{"compound": "Y3Ni3Ga8", "space_group": "Cm", "method": "DFT-PBE", "lattice constant a [Å]": 15.55, "lattice constant b [Å]": 4.152, "lattice constant c [Å]": 9.579, "β of the conventional cell [°]": 127.2}
{"compound": "Ga2AlBAs4", "space_group": "Pm", "system": "[100] axis strained uniaxially by -1.5%", "method": "DFT-PBE", "volume [Å³/atom]": 21}
{"compound": "CsCl-type TiRu", "system": "(001)-plane biaxial strain: -2.4%, cell clamped out of plane", "method": "DFT-PBE", "mean distance to the nearest neighbour [Å]": 2.625, "shortest distance from Ti to its first shell of neighbours [Å]": 2.625, "longest distance from Ti to its first shell of neighbours [Å]": 2.625}
{"compound": "Cu2ScAlO4", "space_group": "C2/m", "method": "PBE+U", "volume [Å³/atom]": 12}
{"compound": "AgIn", "space_group": "P4/mmm", "method": "DFT (LDA)", "density of states within about 0.2 eV of the Fermi level [states/eV per atom]": 0.332, "mean Fermi velocity [10⁵ m/s]": 11.86}
{"compound": "MoWO6", "space_group": "Amm2", "system": "+0.8% biaxial strain in the (001) plane", "method": "DFT (LDA)", "calculated band gap [eV]": 1.2}
{"compound": "LiBiSn2O6", "space_group": "R3", "system": "pressurized to 2 GPa", "method": "DFT-PBEsol", "lattice constant a [Å]": 5.549, "lattice constant c [Å]": 13.94, "density [g/cm³]": 7.365, "mean distance to the nearest neighbour [Å]": 2.088, "shortest distance from O to its first shell of neighbours [Å]": 2.029, "longest distance from O to its first shell of neighbours [Å]": 2.392}
{"compound": "Mg2SSe", "space_group": "R-3m", "method": "DFT (LDA)", "volume [Å³/atom]": 18}
{"compound": "SiO2", "space_group": "Fd-3m", "system": "-2.4% uniaxial strain along [001]", "method": "DFT-PBE", "volume [Å³/atom]": 17, "observed": "unstrained SiO2 (Fd-3m): volume 15.04 Å³/atom (diffraction)"}
{"compound": "NbMoSe2Te2", "space_group": "P-6m2", "system": "at 1.5 GPa", "method": "vdW-DF-cx", "remark": "doubtful: the average over energy may be far from the value at the Fermi level itself, and can even change the other way", "density of states within about 0.2 eV of the Fermi level [states/eV per atom]": 0.799}
{"compound": "BaSrCuO3", "space_group": "Imm2", "method": "SevenNet-0+D3(BJ) (machine-learned potential)", "lowest optical phonon at the zone centre (negative if imaginary) [cm⁻¹]": 95.77}
{"compound": "ReSSe", "space_group": "P-1", "system": "(001)-plane biaxial strain: +2%, cell clamped out of plane", "method": "PBE+D3(BJ)", "hole mass (harmonic mean over directions) [m_e]": 0.791, "energy relative to the unstrained cell [meV/atom]": 13.21, "mean in-plane stress, positive in tension [GPa]": 5.401}